Computed values

rhombohedral Al₂ZnGeO₆ in R3 / DFT-LDA / calculated energy gap 3.5 eV
Hf2Cu2GeSiSb2 in P-4m2 / r2SCAN meta-GGA / E_f -0.3 eV/atom
rhombohedral Rh₃PtCo₄ in R3m / DFT (PBEsol) / D(E) averaged from about 0.2 eV below to about 0.2 eV above EF 1.253 states/eV per atom / spin polarization around the Fermi energy -17.87 % / maximum local spin moment 1.810 μB
NiPt5Cu4 in P4/mmm / PET-OMat-S (machine-learned potential) / shear modulus (VRH average) 64.63 GPa / Hill-averaged Young's modulus 174.1 GPa / second-order elastic constant C11 305.2 GPa / second-order elastic constant C12 124.8 GPa / second-order elastic constant C13 160.1 GPa / second-order elastic constant C33 218.8 GPa
hexagonal V₂Zr in P6/mmm / SevenNet-l3i5 (machine-learned potential) (remark: doubtful: it relaxed to a cell whose proportions differ from the given one's by over 8%) / mean atomic volume 17 Å³/atom; vs experimental value: V2Zr (Fd-3m): volume = 17.15 Å³/atom (diffraction)
triclinic C₄H₄TlI₃N₂ in P-1 / PET-MAD-S 1.6+D3(BJ) (machine-learned potential) / lowest Γ-point phonon frequency excluding acoustic modes (imaginary reported as negative) 19.29 cm⁻¹
monoclinic Sn₃In₅AuNi₃ in Cm / HSE06 hybrid DFT / D(E) averaged from about 0.4 eV below to about 0.4 eV above EF 0.297 states/eV per atom
PbCd2SnTe4 in Pmmm / mBEEF / D(E) averaged from about 0.2 eV below to about 0.2 eV above EF 0.169 states/eV per atom
orthorhombic AgCu in Pmma, at the lattice parameters of AgAu / HISS (remark: doubtful) / Fermi velocity averaged over the Fermi surface 13.55 10⁵ m/s
LaZn2Si2N in P4/mmm / MACE-MPA-0 (machine-learned potential) / E_f -0.2 eV/atom
PSeCl in P21/m / HSEsol / calculated direct band gap 0.982 eV / median optical transition energy 4.181 eV
tetragonal Sn₂SrBa₂O₇ in I4/mmm / MS-PBEl / electron band mass 0.36 mₑ
LaLu2Co2B2O3 in I4/mmm / r2SCAN meta-GGA / ρ_calc 9.069 g/cm³ / mean NN distance 2.056 Å / lattice parameter a 3.496 Å / unit-cell edge length c 20.27 Å / mean distance between the lutetium site and the 13 closest atoms 2.690 Å
monoclinic Y₂Ba₂O₅ in P2₁/c / r2SCAN meta-GGA / electron band mass 0.51 mₑ
Cd4OTe3 in P3m1 / HSE06 hybrid DFT / E_f -0.5 eV/atom
hexagonal CoRuW in P6₃/mmc / r2SCAN-L / mean atomic volume 13 Å³/atom